First-principles data

TlGaSSe (space group P6̄m2) was studied in PBEsol+D3(BJ), where its calculated Eg equals 0.00 eV.

Within rev-vdW-DF2, WMo2 (space group Fmmm) (-1% biaxial strain in the (100) plane) is found to have a DOS near EF (about ±0.2 eV) of 0.547 states/eV per atom, a mean Fermi speed of 7.797 10⁵ m/s, a strain energy per atom of 5.428 meV per atom and a mean in-plane stress (negative in compression) of -5.537 GPa.

TaTiN (space group P4/nmm) (biaxial ε∥ = -1%, (100) plane) was studied in PBE, where its cell length c equals 7.993 Å, its mass density equals 10.64 g/cc, its average nearest-neighbor distance ⟨dNN⟩ equals 2.210 Å, its distance from titanium to the closest atom in its first coordination shell equals 2.230 Å and its longest Ti–X distance (X = first-shell neighbor) equals 2.230 Å.

Within PBEsol, GaAlNP (space group P3m1) (uniaxial strain ∥ [0001]: +3%) is found to have a lattice parameter a of 3.437 Å, a cell length c of 5.982 Å, a mass density of 3.844 g/cc, an average nearest-neighbor distance ⟨dNN⟩ of 2.075 Å, a distance from aluminum to the closest atom in its first coordination shell of 2.043 Å and a longest Al–X distance (X = first-shell neighbor) of 2.043 Å.

YNbO₄ (space group P4̄m2) (P = 6 GPa) was studied in revPBE, where its V/N equals 11.7 Å^3/atom. Experimentally, YNbO4 (C2/c) at ambient pressure has a volume of 12.22 Å³/atom (diffraction).

PbCdS₂ (space group P3m1) (using the PbCdSe₂ cell parameters) was studied in r²SCAN (remark: doubtful), where its hole effective mass (harmonic mean over directions) equals 0.910 mₑ.

Within rSCAN, GaPO₄ (space group I4̄) (uniaxial strain ∥ [110]: +1.2%) is found to have a conduction-band effective mass of 0.55 mₑ.

Ba₃Pb₂O₇ (space group I4/mmm) was studied in LAK, where its calculated direct band gap equals 1.209 eV.

ordered Cd₀.₅Hg₀.₅S₀.₅Se₀.₅ (space group P3m1) (biaxial ε∥ = +2%, (0001) plane) was studied in LDA, where its calculated Eg equals 0.00 eV.

Ga2AlBAs4 (space group Cm) was studied in r²SCAN, where its calculated direct band gap equals 0.930 eV.

B35 FeGe (ferromagnetic order) was studied in PBEsol, where its DOS near EF (about ±0.4 eV) equals 0.813 states/eV per atom, its electron spin polarization in an energy window around EF equals -50.92 % and its largest on-site spin moment equals 1.400 μB. As measured, FeGe (P6/mmm) has an ordered moment of 1.6 μB (single crystal, for Fe, 4.2 K, single-crystal neutron diffraction).

Ba2HfPbO6 (space group P4/mmm) (+1.5% biaxial strain in the (001) plane) was studied in PBEsol, where its lattice parameter a equals 4.274 Å, its cell length c equals 8.337 Å, its mass density equals 8.247 g/cc, its average nearest-neighbor distance ⟨dNN⟩ equals 2.270 Å, its distance from barium to the closest atom in its first coordination shell equals 2.970 Å and its longest Ba–X distance (X = first-shell neighbor) equals 3.022 Å.

L10 FeNi (space group P4/mmm) was studied in PBEsol (remark: without LO-TO splitting), where its highest optical phonon frequency at Γ equals 301 cm⁻¹.

Within PBE, Nb₂Co₃Ag (space group R3̄m) is found to have a V/N of 14.3 Å^3/atom.

chalcopyrite MgGeAs₂ (using the MgSiAs₂ cell parameters) was studied in WC, where its conduction-band effective mass equals 0.08 mₑ.

Within PBE, PtCo₃GeSi₃ (space group R3) is found to have a ΔHf of -0.41 eV atom⁻¹.